Calculated properties

crystal  symmetry  case  functional  result  observed
Ba3Lu4O9  R3  (02-27)-oriented surface  r2SCAN meta-GGA  γ_surf 1.1 J/m2  -
montroydite (HgO)  Pnma  -  r2SCAN meta-GGA  volume per atom 17 Å³ per atom  volume = 16.07 Å³/atom (diffraction)
WB4  P63/mmc  -  r2SCAN meta-GGA  ΔEf 0.2 eV per atom  -
Ga3AlP4  I-42m  -  DD-RSH-CAM with spin-orbit coupling  theoretical bandgap energy 2.3 eV  -